Computed values

With GFN1-xTB (tight binding), we obtain for Al₅P₄As (Imm2) a G_H of 36.49 GPa, a Young's modulus (Voigt–Reuss–Hill average) of 93.12 GPa, a ν_VRH of 0.276, a Vickers hardness (empirical model) of 5.509 GPa, a longitudinal wave velocity of the polycrystalline aggregate of 6.759 km s⁻¹ and a polycrystalline transverse sound velocity of 3.759 km s⁻¹.
With r2SCAN+SOC, we obtain for the tungsten titanium nitride WTi₅N₃ (P3m1) a density of states within about 0.2 eV of the Fermi energy of 0.686 states/eV per atom.
Calculations on AuGaSSe (R3m) with rVV10 yield a lowest zone-center optical phonon frequency (negative if imaginary) of 18.67 cm-1.
With PET-MAD-S 1.6+D3(BJ) (machine-learned potential), we obtain for MgZn₂CdSTe₃ (Pm) a compression modulus of 48 GPa.
With r²SCAN, we obtain for the magnesium scandium silicide MgScSi₂ (P4/mmm) a formation enthalpy of -0.30 eV per atom.
With GGA-PBEsol, we obtain for ScIrCoIn (F-43m) a density of states within about 0.2 eV of the Fermi energy of 0.391 states/eV per atom, a mean Fermi velocity ⟨v_F⟩ of 3.004 10⁵ m/s, a G_H of 74.75 GPa, a Young's modulus (Voigt–Reuss–Hill average) of 195.8 GPa, a C11 of 237.9 GPa and a C12 of 138.2 GPa.
With GGA-PBEsol, we obtain for the Zr-Nb-W compound ZrNb₂W (P4/mmm) a density of states within about 0.2 eV of the Fermi energy of 1.296 states/eV per atom, a mean Fermi velocity ⟨v_F⟩ of 4.194 10⁵ m/s, a G_H of 28.24 GPa, a Young's modulus (Voigt–Reuss–Hill average) of 80.17 GPa, a C11 of 251.6 GPa and a C12 of 148.2 GPa.
With vdW-DF2, we obtain for Hf₃SSe₄Te (P3m1) (-0.5% [11-20] uniaxial strain) a density of states within about 0.2 eV of the Fermi energy of 0.183 states/eV per atom.
With GGA-PBEsol, we obtain for Sn₂Si₅C (Cmm2) an atomic volume of 20.2 Å³/atom.
Calculations on the Hf-Pd compound Hf₂Pd (I4/mcm) with r²SCAN yield a c-axis resistivity scaling figure of merit (ρ_0λ) of 22.11 10⁻¹⁶ Ω m².
With GGA-PBEsol, we obtain for the zirconium niobium silicide ZrNbSi₂ (P2₁/m) a formation enthalpy of -0.82 eV per atom.
With PET-MAD-S 1.6 (machine-learned potential), we obtain for Cs4Na4Po3Te (I4mm) a formation enthalpy of -1.15 eV per atom.
Calculations on the bismuth aluminum oxide Bi₃AlO (Pm-3m) with r²SCAN yield a density of states within about 0.2 eV of the Fermi energy of 0.617 states/eV per atom.
With r2SCAN+D4+SOC, we obtain for alpha-arsenic(III) telluride (under biaxial strain of +2% in the (001) plane) an atomic volume of 30.2 Å³/atom. As measured, unstrained As2Te3 (C2/m) has a volume of 28.25 Å³/atom (diffraction).
Calculations on CuNiBi2In8 (I4/mmm) with r²SCAN yield a density of states within about 0.4 eV of the Fermi energy of 0.425 states/eV per atom, a highest Gamma-point phonon wavenumber of the calculated cell of 170.8 cm-1 and a mixing energy relative to NiBiIn₄ and CuBiIn₄ in the P4/mmm structure of -0.577 meV per atom.
Calculations on rhombohedral BFO (-0.5% [0001] uniaxial strain) with PBEsol+DMFT yield a largest lasting magnetic moment of any d shell in the paramagnetic regime of 4.685 Bohr magnetons and a largest instantaneous d-electron local moment of 4.714 Bohr magnetons.
Calculations on TiV2Ir (F-43m) with HSE yield a density of states within about 0.2 eV of the Fermi energy of 0.666 states/eV per atom and a mean Fermi velocity ⟨v_F⟩ of 4.256 10⁵ m/s.
With rev-vdW-DF2, we obtain for Ta₂CO (P4/mmm) an atomic volume of 11.1 Å³/atom.
Calculations on the strontium calcium oxide SrCaO₂ (P4/mmm) (pressurized to 2 GPa) with DSH yield a computed energy band gap of 6.47 eV.
Calculations on the tantalum niobium vanadium carbide TaNbV₂C₃ (R3m) with GGA-PBEsol yield a compression modulus of 264 GPa.
With PET-OMat-S (machine-learned potential), we obtain for calcium monoaluminate (CaAl₂O₄) (P2₁/m) (+1.2% [100] uniaxial strain) an atomic volume of 10.7 Å³/atom. Experimentally, unstrained CaAl2O4 (P21/c) has a volume of 12.76 Å³/atom (diffraction).
With optB88-vdW, we obtain for chalcopyrite ZnSiSb₂ (under biaxial strain of +1% in the (100) plane) an atomic volume of 28.6 Å³/atom.
Calculations on the barium scandium gold oxide Ba₂ScAuO₆ (Fm-3m) with HISS yield a computed minimum direct band gap of 3.810 eV.
Calculations on the Ti-Cu-Al compound Ti₂CuAl₂ (I4mm) with r²SCAN yield a computed energy band gap of 0.00 eV.
Calculations on 4H-SnS2 (P63mc) (at 4.5 GPa) with r2SCAN+D3(BJ) yield an atomic volume of 20.7 Å³/atom.
Calculations on SrPt2ZnCd (I-4m2) (on the lattice of SrPt2ZnIn) with PBEsol+SOC yield a density of states within about 0.2 eV of the Fermi energy of 0.410 states/eV per atom.
Calculations on Al₅PAsSb₃ (R3m) with vdW-DF-cx yield a direction-averaged hole mass m_h (harmonic mean) of 0.216 m_0.
Calculations on the iridium zinc silicide Ir₂ZnSi (P4/mmm) with rev-vdW-DF2 yield a formation enthalpy of -0.42 eV per atom.
With HSE, we obtain for the W-Ru-Al compound WRu₄Al₃ (I4/mmm) (-0.75% [100] uniaxial strain) a lowest zone-center optical phonon frequency (negative if imaginary) of 145.0 cm-1.
With HSE, we obtain for Mo3Ru2Ni (P-6m2) a formation enthalpy of 0.18 eV per atom.
With HSE, we obtain for KRbNa₂ZrTe₄ (P2) a computed minimum direct band gap of 2.607 eV.
Calculations on WNbS2Se2 (P-6m2) with rVV10 yield a compression modulus of 52 GPa.